According to DFT (r2SCAN), CaPtSi₃ (space group I4mm) has an average volume per atom of 18 Å³ per atom.

According to r²SCAN+U, TlCuNiF6 (space group F-43m) has an average volume per atom of 13 Å³ per atom.

At the DFT (r2SCAN) level, CrNiO₃ (space group R3̄) shows an average volume per atom of 9 Å³ per atom.

According to DFT (r2SCAN), LuBi(BO3)2 (space group P21/m) has an average volume per atom of 11 Å³ per atom.

According to DFT (r2SCAN), L21 Ag₂InSm has an average volume per atom of 22 Å³ per atom. Measurements on it find a volume of 21.45 Å³/atom (diffraction).

According to optB86b-vdW, As₄GeTe₇ (space group C2/m) has an average volume per atom of 29 Å³ per atom.

At the DFT (LDA) level, delta-O₃U shows an average volume per atom of 17 Å³ per atom. Experimentally, O3U (Pm-3m) has a volume of 17.82 Å³/atom (diffraction).

According to DFT (r2SCAN), Fe₃H₂Ni₃ (space group Cmmm) has an average volume per atom of 9 Å³ per atom.